{"compound": "HfZrN2", "space_group": "P4mm", "system": "-1% biaxial strain in the (001) plane", "method": "PET-MAD-S 1.6 (machine-learned potential)", "strain-induced change in total energy [meV per atom]": 4.215, "average in-plane normal stress (+ tensile, − compressive) [GPa]": -5.830}
{"compound": "YLuO3", "space_group": "I4/mcm", "method": "PBEsol", "volume per atom [Å³/atom]": 13.4}
{"compound": "Ti2PdCoSi4", "space_group": "Pm", "system": "at 3 GPa", "method": "r²SCAN", "volume per atom [Å³/atom]": 13.6}
{"compound": "LuTe2", "space_group": "P4/nmm", "method": "r²SCAN", "DOS near E_F (about ±0.2 eV) [states/eV per atom]": 0.149}
{"compound": "NaLaTi2O6", "space_group": "I-42m", "system": "-1.5% uniaxial strain along [001]", "method": "SevenNet-0 (machine-learned potential)", "volume per atom [Å³/atom]": 11.7}
{"compound": "Tl3AsSe3", "space_group": "R3m", "method": "HSE06@PBE", "calculated bandgap [eV]": 1.23, "observed": "band gap 1.3 eV"}
{"compound": "zinc-blende InN", "method": "HSE06", "calculated E_g (direct) [eV]": 0.444, "observed": "band gap 0.61 eV (zincblende, direct)"}
{"compound": "δ-TaN", "method": "PBE", "volume per atom [Å³/atom]": 10.8, "observed": "TaN (P6/mmm): volume 11.28 Å³/atom (diffraction)"}
{"compound": "ZnSnO2", "space_group": "Pmm2", "method": "PBE+D3(BJ)", "volume per atom [Å³/atom]": 16.4}
{"compound": "Ga3AlP4", "space_group": "Pmm2", "system": "uniaxial strain ∥ [001]: -3%, transverse dimensions constant", "method": "PET-OMat-S (machine-learned potential)", "strain-induced change in total energy [meV per atom]": 7.306, "σ_uniaxial (tensile > 0) [GPa]": -3.751}
{"compound": "GeSi3", "space_group": "P-4m2", "system": "-1.5% biaxial strain in the (001) plane", "method": "PBEsol", "remark": "doubtful: the gap is so narrow that the bands may be crossed or inverted", "calculated E_g (direct) [eV]": 0.567}
{"compound": "CdHgSeTe", "space_group": "Pmm2", "system": "-1% equibiaxial strain in (001)", "method": "PET-OMat-S (machine-learned potential)", "strain-induced change in total energy [meV per atom]": 0.792, "average in-plane normal stress (+ tensile, − compressive) [GPa]": -0.386}